First-principles data

formula  symmetry  system  functional  remark  result  experiment
La2AgZnSb4  P-4m2, No. 115  (001) in-plane biaxial strain of -3%, no out-of-plane cell relaxation  PBE  -  calculated energy band gap 0.00 eV  -
Ti2CN  P4/mmm, No. 123  P = 8 GPa  GFN1-xTB (tight binding)  -  cell volume per atom 9.2 Å^3/atom  -
NaSnP  P6_3mc, No. 186  -  r2SCAN  -  directional harmonic mean hole mass ⟨1/m_h*⟩⁻¹ 0.473 mₑ  -
demicheleite-(Cl) (BiSCl)  Pnma, No. 62  ε_[010] = +3%, uniaxial  PBE+D3(BJ)  -  calculated lowest direct band-gap energy E_dir 1.753 eV  unstrained BiSCl (Pnma): band gap = 1.89 eV (experimental value quoted from Springer Materials)
In3GaN2As2  P-4m2, No. 115  (100) in-plane biaxial strain of +2%, no out-of-plane cell relaxation  PBEsol  -  mean density of states in a window of roughly ±0.4 eV centred on E_F 0.192 states/eV per atom; strain energy E_s 8.423 meV atom⁻¹; ⟨σ_∥⟩ (tension positive) 3.336 GPa  -
PdNi3Ge2Si2  Pm, No. 6  ε_[100] = -1%, uniaxial  PBE  -  a-axis length 5.344 angstrom; b-axis lattice constant 3.461 angstrom; unit cell dimension c 5.919 angstrom; volumetric mass density 7.340 g/cm^3; average nearest-neighbour interatomic distance 2.347 angstrom; minimum first-shell coordination distance d_min of Ni 2.312 angstrom  -
CdCl2  Fm-3m, No. 225  -  GW (G0W0 from PBE)  -  calculated energy band gap 3.01 eV  CdCl2 (R-3m): band gap = 6.4 eV (single crystal, near-normal-incidence reflectance)
InGaS2  P-6m2, No. 187  (0001) in-plane biaxial strain of +1.5%  PBE+D3(BJ)  without LO-TO splitting  maximum zone-center phonon frequency (no LO-TO splitting) 323 cm⁻¹  -
EuPd2As2  P4/mmm, No. 123  -  PBE  -  cell volume per atom 19.9 Å^3/atom  -
GaAlO3  R32  +3% shear strain between [11-20] and [1-100]  PBEsol  -  average nearest-neighbour interatomic distance 1.881 angstrom; minimum first-shell coordination distance d_min of O 1.851 angstrom; maximum first-shell bond length around oxygen 2.098 angstrom  -
WTiO4  Pnc2  -0.8% uniaxial strain along [100]  PBEsol  -  mean density of states in a window of roughly ±0.4 eV centred on E_F 0.631 states/eV per atom; strain energy E_s 0.600 meV atom⁻¹; longitudinal stress in uniaxial tension (+) or compression (−) -2.084 GPa  -
ZrVSiGe  Pmm2, No. 25  -  PBE  -  mean density of states in a window of roughly ±0.2 eV centred on E_F 0.902 states/eV per atom; average v_F 2.879 10⁵ m/s  -
Ta2MoN3  P-6, No. 174  -  PBEsol  -  cell volume per atom 11.0 Å^3/atom  -
Ga2AlInAs3Sb  Pmm2, No. 25  (010) in-plane biaxial strain of -1.5%  GFN1-xTB (tight binding)  -  cell volume per atom 24.2 Å^3/atom  -
Sr5Sb3O12  P-1  +1.6% uniaxial strain along [010], other dimensions held  PBE  -  mean density of states in a window of roughly ±0.4 eV centred on E_F 0.099 states/eV per atom; strain energy E_s 1.926 meV atom⁻¹; longitudinal stress in uniaxial tension (+) or compression (−) 2.860 GPa  -
ZrWMo2N4  P2/m, No. 10  ε_[010] = -1.5%, uniaxial  r2SCAN  -  mean density of states in a window of roughly ±0.2 eV centred on E_F 0.447 states/eV per atom; strain energy E_s 3.039 meV atom⁻¹; longitudinal stress in uniaxial tension (+) or compression (−) -6.193 GPa  -
FeCoNi2  Pmma, No. 51  -  EAM (force field)  -  Hill-averaged shear modulus G_H 64.12 GPa; polycrystalline Young's modulus (Hill) 169.7 GPa; Poisson's ratio (Hill) 0.323; aggregate compressional wave velocity V_P 5.329 km/s; v_t (polycrystal) 2.724 km/s; Θ_D (elastic) 406.6 K  -
NbMoS4  P-6m2, No. 187  P = 0.5 GPa  r2SCAN+D3(BJ)-ATM  -  density of states at the Fermi energy 0.428 states/eV per atom  -
scheelite-type PbWO4  I41/a  -  r2SCAN  -  ΔE_f -2.09 eV/atom  formation enthalpy = -268.1 kcal/mol (stolzite)
TiWCN  Cm, No. 8  -  PBEsol  -  mean density of states in a window of roughly ±0.4 eV centred on E_F 0.410 states/eV per atom  -
InGaAl4P6  C222, No. 21  ε_[010] = -1.5%, uniaxial  SevenNet-l3i5 (machine-learned potential)  -  cell volume per atom 21.6 Å^3/atom  -
Zr3Si3N8  C2  -  PET-OMAD-S+D3(BJ) (machine-learned potential)  -  Hill-averaged shear modulus G_H 67.97 GPa; polycrystalline Young's modulus (Hill) 180.3 GPa; Poisson's ratio (Hill) 0.326; aggregate compressional wave velocity V_P 7.374 km/s; v_t (polycrystal) 3.747 km/s; Θ_D (elastic) 553.7 K  -
Rb2FCl  P4/mmm, No. 123  -  PBEsol  -  calculated lowest direct band-gap energy E_dir 4.778 eV  -
Mn2PtGa  Pmmm, No. 47  ε_[010] = +1%, uniaxial  PBEsol  -  maximum first-shell bond length around manganese 2.740 angstrom; average strain perpendicular to the loading direction -0.345 %  -
BiAlO3  P4mm, No. 99  -  GW (G0W0 from PBE)  -  calculated lowest direct band-gap energy E_dir 3.325 eV  -
InAgO  Cmme, No. 67  -  SevenNet-l3i5 (machine-learned potential)  doubtful: it relaxed to a cell whose proportions differ from the given one's by over 8%  Hill-averaged shear modulus G_H 9.03 GPa; polycrystalline Young's modulus (Hill) 25.50 GPa  -
LaYSc2O6  P-3m1, No. 164  sheared by +5.4% between the [11-20] and [0001] axes  PBEsol  -  strain energy E_s 10.46 meV atom⁻¹; shear stress σ_s 4.417 GPa  -
BaHfO2S  P4/mmm  at 3 GPa  PBE  -  compression modulus 128 GPa  -
CsLiI2  P-3m1, No. 164  -  PBE  -  cell volume per atom 41.2 Å^3/atom  -
TeMoO6  -  sheet  PBE  doubtful: it includes the strain energy of another functional's geometry  ΔE_f -1.18 eV/atom  -
bcc Fe  Im-3m  -  PBE  -  cell volume per atom 11.3 Å^3/atom  volume = 11.84 Å³/atom (diffraction)
WVC  Pna2_1, No. 33  -  r2SCAN  -  cell volume per atom 11.7 Å^3/atom  -